Computed values

PbCoZrLi in P4/nmm / BEEF-vdW (remark: doubtful: it includes the strain energy of another functional's geometry) / energy relative to the ordered F-43m structure: 123.4 meV atom⁻¹
SrPdSn2 in Cmcm / r2SCAN meta-GGA / formation energy per atom: -0.72 eV atom⁻¹
Al4CuAg2Ir in P3m1 / DFT (PBEsol) / formation energy per atom: -0.29 eV atom⁻¹
willemite-II silicon nitride, +1% equibiaxial strain in (001) / MACE-MPA-0+D3(BJ) (machine-learned potential) / V/N: 9.7 Å3/atom [experimental value: unstrained Si3N4 (P63/m): volume = 10.39 Å³/atom (150 K, diffraction)]